First-principles data

Au2NiSn (P4/mmm)
functional: DFT-PBEsol
elastic constant C13: 133.6 GPa
elastic constant C33: 179.3 GPa
elastic constant C44: 24.57 GPa
Drude plasma energy (mean over directions): 5.752 eV
Drude plasma energy (in the basal plane): 5.876 eV
Drude plasma energy (along c): 5.496 eV

Ag1 Ga1 Mg2 (R3m)
functional: DFT-PBEsol
formation energy: -0.12 eV per atom

Li1 O4 Rb1 W1 (I-4)
functional: DFT-PBEsol
computed band gap: 4.97 eV

Hf1 N6 Ti3 Zr2 (C2/m)
functional: DFT-PBEsol
remark: doubtful: it relaxed to a cell whose proportions differ from the given one's by over 8%
formation energy: -1.88 eV per atom

Cs1 O2 Tl1 (R-3m), -1.5% biaxial strain in the (0001) plane
functional: DFT (LDA)
remark: without LO-TO splitting
highest zone-center phonon: 428 cm⁻¹

La2PtS (R-3m)
functional: r2SCAN+SOC
computed band gap: 0.00 eV

normal spinel MgAl2O4
functional: DFT (r2SCAN)
remark: without LO-TO splitting
highest zone-center phonon: 775 cm⁻¹
expt.: highest zone-centre phonon = 768 cm⁻¹ (cubic spinel, single crystal, confocal Raman)

3R-CuAlO2
functional: hybrid DFT (HSE06)
computed band gap: 3.49 eV

cubic BAs, +3% uniaxial strain along [001]
functional: GFN1-xTB (tight binding)
lowest optical phonon at the zone centre (negative if imaginary): 685.9 cm⁻¹

Cs1 Rb3 Se2 (P-4m2), on the lattice of CsRb3S2
functional: HSEsol
computed band gap: 2.71 eV

Br4 In1 K1 Rb2 (P2/m), +1% uniaxial strain along [001]
functional: DFT (LDA)
computed smallest direct gap: 2.998 eV

ilmenite-type ZnTiO3 (R-3)
functional: PET-OMat-S (machine-learned potential)
volume: 10.7 Å³ per atom

Al1 Co2 Ni1 (P4/mmm), -2% uniaxial strain along [110]
functional: DFT-PBEsol
volume: 10.9 Å³ per atom

Br2 I4 Li5 Na1 (Cmmm)
functional: r2SCAN+D3(BJ)
remark: doubtful: it includes the strain energy of another functional's geometry
energy of mixing from Na3BrI2 and Li3BrI2 in the I4/mmm structure: 2.866 meV/atom

CaZrBi2 (R-3m), +1.2% uniaxial strain along [1-100]
functional: hybrid DFT (HSE06)
computed band gap: 0.00 eV

BaBi2O4 (C2/m), at 1.5 GPa
functional: r2SCAN+D3(BJ)
lowest optical phonon at the zone centre (negative if imaginary): 42.97 cm⁻¹

Al1 Au1 (Pnma)
functional: vdW-DF-C09
remark: doubtful: it relaxed to a cell whose proportions differ from the given one's by over 8%
lowest optical phonon at the zone centre (negative if imaginary): 48.19 cm⁻¹

K1 Rb1 Se1 (Pnma)
functional: HSE12s
hole mass (harmonic mean over directions): 1.578 m_e
shear modulus (Hill average): 8.96 GPa
Young's modulus (Hill average): 22.94 GPa
highest zone-centre vibration of the computed cell: 145.1 cm⁻¹
Poisson's ratio (Hill average): 0.280
longitudinal speed of sound in a polycrystal: 3.079 km/s

Mg2SCl2 (P-3m1)
functional: HSE06+D3(BJ)
lowest optical phonon at the zone centre (negative if imaginary): 104.8 cm⁻¹

Hf3 P4 V1 (P3m1)
functional: PET-OMat-S (machine-learned potential)
volume: 17.0 Å³ per atom

B2 C1 La1 Ni2 (I4/mmm)
functional: PBEsol+U
density of states within about 0.2 eV of the Fermi level: 0.369 states/eV per atom

Mg3 N2 (P63/mmc), -2.25% biaxial strain in the (0001) plane
functional: SevenNet-0 (machine-learned potential)
lowest optical phonon at the zone centre (negative if imaginary): 120.0 cm⁻¹

Mn4 Ti1 Zr1 (F-43m)
functional: PBEsol+SOC
density of states within about 0.2 eV of the Fermi level: 1.142 states/eV per atom
largest spin moment on one atom: 0.705 μB
largest orbital moment on one atom, in size: 0.007 μB

Ca1 Mg1 O8 W2 (I-4)
functional: PET-OMat-S (machine-learned potential)
remark: doubtful: the cell and its end members may not have kept one structure
energy of mixing from CaWO4 and MgWO4 in the I41/a structure: 20.81 meV/atom